First-principles data

WReS2Se2 (space group P3m1) / LDA / density of states N(E) averaged over approximately E_F ± 0.4 eV: 0.405 states/eV per atom
TiGeSi2O8 (space group P3m1, #156), at 20 GPa / LDA / effective mass of electrons: 1.47 m0
MgCu2O4 (space group I4_1/a, #88) / WC / theoretical bandgap energy: 0.50 eV
Pb5Zr3Ti2O15 (space group R3m, #160) / LDA / theoretical bandgap energy: 2.61 eV
Nb2S3Se, sheet / HSEsol / theoretical bandgap energy: 0.00 eV
α-Sn / PBE (remark: doubtful) / density of states N(E) averaged over approximately E_F ± 0.2 eV: 0.083 states/eV per atom
HgZnSe2 (space group P-4m2, #115) / Stillinger-Weber (force field) (remark: doubtful: it includes the strain energy of another functional's geometry) / total energy with respect to the P-3m1 structure: -395.5 meV per atom
Ba4GaTaO8 (space group C2/m) / r²SCAN (remark: doubtful: it includes the strain energy of another functional's geometry) / formation energy from the elements: -2.97 eV atom⁻¹
Nb3HfO8 (space group Imm2) / r²SCAN / mass density: 6.730 g/cm³ / mean nearest-neighbour distance: 2.007 Å / lattice parameter a: 6.891 Å / unit-cell parameter b: 6.902 Å / c-axis lattice parameter: 12.14 Å
Na3SbFe2O6 (space group C2/m, #12) / PBE+U / lattice parameter a: 5.531 Å / unit-cell parameter b: 9.508 Å / c-axis lattice parameter: 5.746 Å / cell angle beta (conventional cell): 109.3 °; vs experiment: a = 5.373, b = 9.298, c = 5.709 Å (298 K, powder X-ray diffraction, on the paper's own axes)
HfVSiGe (space group Pmm2, #25) / WC / density of states N(E) averaged over approximately E_F ± 0.2 eV: 0.689 states/eV per atom
TaSiC2 (space group P3m1) / PBE / mass density: 7.776 g/cm³ / mean nearest-neighbour distance: 1.973 Å / lattice parameter a: 3.238 Å / c-axis lattice parameter: 10.96 Å / average Ta-site bond length (4 nearest neighbors): 2.077 Å
TlLiI2 (space group P4/mmm, #123) / RPBE / hole effective mass (harmonic mean over directions): 0.641 m0
antiferrodistortive SrTiO3, -3% biaxial (001) strain at constant perpendicular cell length / rigid-ion Morse (force field) (remark: doubtful) / lowest optical-branch frequency at the BZ center (negative for an imaginary mode): 191.6 cm^-1
HfZrNbN3 (space group P-3m1, #164) / revPBE / theoretical bandgap energy: 0.00 eV
AlCu (space group P4/mmm, #123), +2.25% biaxial (001) strain at constant perpendicular cell length / PBEsol / lowest optical-branch frequency at the BZ center (negative for an imaginary mode): 214.9 cm^-1
PbCd2S3 (space group Cmmm, #65) / PET-MAD-S 1.6 (machine-learned potential) / formation energy from the elements: -0.47 eV atom⁻¹
NiAs-type VP (space group P63/mmc) / LDA / density of states N(E) averaged over approximately E_F ± 0.2 eV: 0.611 states/eV per atom / mean Fermi speed: 2.523 10⁵ m/s
B3 BeSe / RPBE / theoretical smallest direct gap: 4.138 eV; vs experiment: smallest direct gap = 5.5 eV (zincblende, direct gap at zone centre)
WO2, 2D slab / HSE06 / theoretical smallest direct gap: 2.739 eV
Nb4Ag (space group I4/mmm, #139) / PBEsol / mass density: 9.144 g/cm³ / mean nearest-neighbour distance: 2.826 Å / lattice parameter a: 3.337 Å / c-axis lattice parameter: 15.64 Å / average Nb-site bond length (14 nearest neighbors): 3.017 Å
Al2PAs (space group P3m1, #156), +2% (0001) biaxial strain / MACE-MPA-0 (machine-learned potential) / strain energy E_s: 9.094 meV per atom / half-trace of the in-plane stress tensor (compression negative): 3.242 GPa
RuAuGe2 (space group Pmn21) / PBEsol / volume: 16.2 Å³ per atom
In2GaAlO6 (space group R3, #146), uniaxially strained by +2.4% along [1-100] / PBE / strain energy E_s: 4.280 meV per atom / uniaxial normal stress (compression negative): 5.268 GPa
Au2CuInSn (space group P3m1, #156), -4.5% biaxial (11-20) strain at constant perpendicular cell length / r²SCAN / mean nearest-neighbour distance: 2.621 Å / shortest bond length from In to its first coordination sphere: 2.655 Å / largest In–ligand distance in the first coordination shell: 3.156 Å
Ba3Mo2O7 (space group I4/mmm, #139), at the lattice parameters of Ba3Zr2O7 / PBEsol / mean nearest-neighbour distance: 2.244 Å / average Mo-site bond length (6 nearest neighbors): 2.063 Å
WMoS4 (space group P-6m2), -1% biaxial strain in the (0001) plane / GFN1-xTB (tight binding) (remark: doubtful: it relaxed to a cell whose proportions differ from the given one's by over 8%) / strain energy E_s: 2.345 meV per atom / half-trace of the in-plane stress tensor (compression negative): -2.215 GPa
BiO2 (space group P4_2/mnm, #136), at 8 GPa / MACE-MPA-0 (machine-learned potential) / volume: 15.0 Å³ per atom; vs experiment: BiO2 (P21/m) at ambient pressure: volume = 23.80 Å³/atom (298 K, diffraction)
MnSnO2Br2 (space group Pmm2, #25) / rev-vdW-DF2 / magnetic moment: 0.00 μ_B/atom
AuCuMg2Si2 (space group F222, #22), at the lattice parameters of AuCuZn2Si2 / PBEsol / mean nearest-neighbour distance: 2.549 Å / average Mg-site bond length (13 nearest neighbors): 2.865 Å
MnCo2 (space group P-3m1, #164), uniaxially strained by -1% along [1-100] / LDA / density of states N(E) averaged over approximately E_F ± 0.2 eV: 1.548 states/eV per atom / mean Fermi speed: 2.862 10⁵ m/s / strain energy E_s: 1.316 meV per atom / uniaxial normal stress (compression negative): -4.649 GPa
Mg4Cl5F3 (space group P-43m, #215) / LDA / theoretical smallest direct gap: 3.280 eV